Q: What does WC give for Cd2LaTaN4 (I-4m2) (at 6 GPa)?
A: The volume per atom is 14 Å^3/atom.

Task: estimate the DFT-PBE result for ferrite (Fe).
Answer: volume per atom 11 Å^3/atom
In experiments on it, the volume is 11.78 Å³/atom (diffraction).

Task: estimate the DFT-PBEsol result for InAg3O2 (R-3m) (at 7.5 GPa).
Answer: volume per atom 16 Å^3/atom

Task: estimate the CHGNet 0.3.0 (machine-learned potential) result for cubic BaTiO$_{3}$ (Pm-3m) (biaxially strained by +2.4% in the (001) plane).
Answer: volume per atom 14 Å^3/atom
In the lab, unstrained BaTiO3 (Pm-3m) shows a volume of 13.14 Å³/atom (298 K, diffraction).

Task: estimate the DFT-PBE result for La$_{2}$TiFeO$_{6}$ (P4/mmm).
Answer: volume per atom 12 Å^3/atom

Q: What does DFT-PBEsol give for Pd$_{3}$Nb$_{2}$Se$_{8}$ (Pbam) (-3.6% [100] uniaxial strain)?
A: The volume per atom is 21 Å^3/atom.

Q: What does DFT (LDA) give for LiAuGa$_{2}$ (Fm-3m)?
A: The volume per atom is 15 Å^3/atom.

Task: estimate the DFT-r2SCAN result for AlB2-type HfB2 (P6/mmm).
Answer: volume per atom 10 Å^3/atom
In experiments on it, the volume is 9.90 Å³/atom (diffraction).

Task: estimate the DFT-PBEsol result for WRuN (P4/nmm) (-2.4% [100] uniaxial strain).
Answer: volume per atom 11 Å^3/atom

Task: estimate the DFT-PBE result for HfZrTi$_{2}$O$_{8}$ (Pm).
Answer: volume per atom 11 Å^3/atom

Q: What does MACE-MPA-0 (machine-learned potential) give for LuInO$_{3}$ (C2/m)?
A: The volume per atom is 14 Å^3/atom.

Task: estimate the DFT (LDA) result for ordered Sn$_{0.125}$Ge$_{0.125}$Si$_{0.75}$ (R3m) (at a pressure of 3 GPa).
Answer: volume per atom 21 Å^3/atom